In<sub>3</sub>Se<sub>4</sub> in R-3m; optB86b-vdW; volume 25 Å3/atom
alpha-diniobium carbide in Pnma; r²SCAN; volume 14 Å3/atom
Sc<sub>2</sub>CoIn in Fm-3m; r²SCAN; volume 19 Å3/atom
CuMnHfS<sub>4</sub> in Imma; r²SCAN; volume 19 Å3/atom
Sr<sub>2</sub>BiH in P4/nmm; r²SCAN+rVV10; volume 28 Å3/atom
Pr<sub>12</sub>Mg<sub>60</sub>C in P-6m2, spin-restricted; r²SCAN; volume 25 Å3/atom
LiZnP in F-43m; r²SCAN; volume 16 Å3/atom; vs observed: volume 16.08 Å³/atom (diffraction)
GdPd in Pm-3m; r²SCAN; volume 22 Å3/atom; vs observed: GdPd (Cmcm): volume 22.41 Å³/atom (diffraction)
Zr<sub>4</sub>AlC<sub>2</sub> in Cmcm; r²SCAN; volume 17 Å3/atom
Ag<sub>8</sub>Cd<sub>3</sub>Sn<sub>4</sub>WSe<sub>12</sub>S<sub>4</sub> in Cm; r²SCAN+rVV10; volume 27 Å3/atom
Sr2ScMoO6 in P21/c; r²SCAN; volume 13 Å3/atom
MoSI in F-43m; r²SCAN+rVV10; volume 23 Å3/atom